DFT results

Experiment gives bulk HgBr2 (Cmc21) an optical gap of 3.6 eV (from a Tauc plot, at an unstated temperature, by diffuse reflectance). rev-vdW-DF2 gives a sheet of HgBr2 (space group P-3m1) (1 monolayer) a calculated band gap of 2.0 eV.
r2SCAN meta-GGA gives Al-site Zn (Zn_Al) (next to 7 Al, 6 Fe and 1 La) in LaFe5Al7 (space group C2) (1-in-14 replacement) a density of states within about 0.4 eV of the Fermi level of 0.506 states/eV per atom, a spin polarisation near the Fermi level of -23.16 %, a net spin moment of the cell of 21.39 μB and a largest spin moment on one atom of 2.634 μB.